compound & space group & system & functional & remark & result & experiment \\
\hline
RhGe & Pnma, orthorhombic & (001)-oriented surface, t_film = 13.0 Å & PBE & - & surface energy γ 1.4 J/m² & - \\
ZnMgSi2O6 & C2/c, monoclinic & - & PBEsol & - & vt (polycrystal) 4.063 km/s; Debye temperature derived from elastic moduli 603.7 K & - \\
PdAu & R-3m & Pt substituting for Au, under +1% of biaxial strain in the (0001) plane ({111} on the underlying cubic axes), 12.5% Pt & LDA & doubtful & electronic density of states near the Fermi level (within about 0.4 eV) 0.830 states/eV per atom & - \\
orthorhombic MgSiN2 & Pna2_1, orthorhombic & (100)-oriented surface, t_film = 10.6 Å & PBE & - & surface energy γ 1.9 J/m² & - \\
CsBC7 & Amm2, orthorhombic & neutral boron vacancy, 36-atom supercell & PBE & - & calculated largest spacing between adjacent energy levels near the Fermi level 0.575 eV; calculated energy separation between the highest filled and lowest empty states 0.575 eV & - \\
α-NaFeO2 & R-3m & (11-20) surface, 9.2 Å film & PBE & not the ground state & EA 3.4 eV & - \\
NbTa2C3 & P-3m1, trigonal & - & r²SCAN & - & electronic density of states near the Fermi level (within about 0.4 eV) 0.322 states/eV per atom & - \\
GaS & P-6m2, hexagonal & atomically thin sheet, thickness of 4 layers & PBE+D4 & - & EA 4.0 eV & - \\
Zr3S2Se4 & P-3m1, trigonal & neutral selenium-on-sulfur antisite, 36-atom supercell & r2SCAN+D3(BJ) & - & avg. 1NN radial relaxation around the defect (+ outward, − inward) 0.033 Å; maximum displacement of a host atom from its unrelaxed position 0.039 Å & - \\
AlIn2As2Sb & Imm2, orthorhombic & (100)-oriented surface, t_film = 6.5 Å & RPBE & doubtful: it includes the strain energy of another functional's geometry & surface energy γ 0.4 J/m² & - \\
PbSnSe2 & R-3m & (11-20) surface, 4.3 Å film & PBEsol & - & surface energy γ 0.2 J/m² & - \\
Ta3HfO8 & I4/mmm, tetragonal & - & PBEsol & - & volume per atom 10 A^3/atom & - \\
TaNbN2 & P-3m1 & - & PBE & - & electronic density of states near the Fermi level (within about 0.2 eV) 0.275 states/eV per atom & - \\
FeSe & - & phosphorus substitutional on selenium in a sheet, dopant: P, 25% & PBEsol & doubtful & thickness excluding van der Waals radii 2.785 Å; average bond length at the dopant site (4 nearest neighbors) 2.166 Å; relative change in area per atom -1.607 % & - \\
orthorhombic PtSi & Pnma & - & RPBE & doubtful: it includes the strain energy of another functional's geometry & heat of formation -0.6 eV/atom & formation enthalpy = -120 kJ/mol (298.15 K) \\
PbMgO2 & P4/nmm, tetragonal & (100)-oriented surface, t_film = 8.0 Å & AM05 & - & ionization potential 4.8 eV & - \\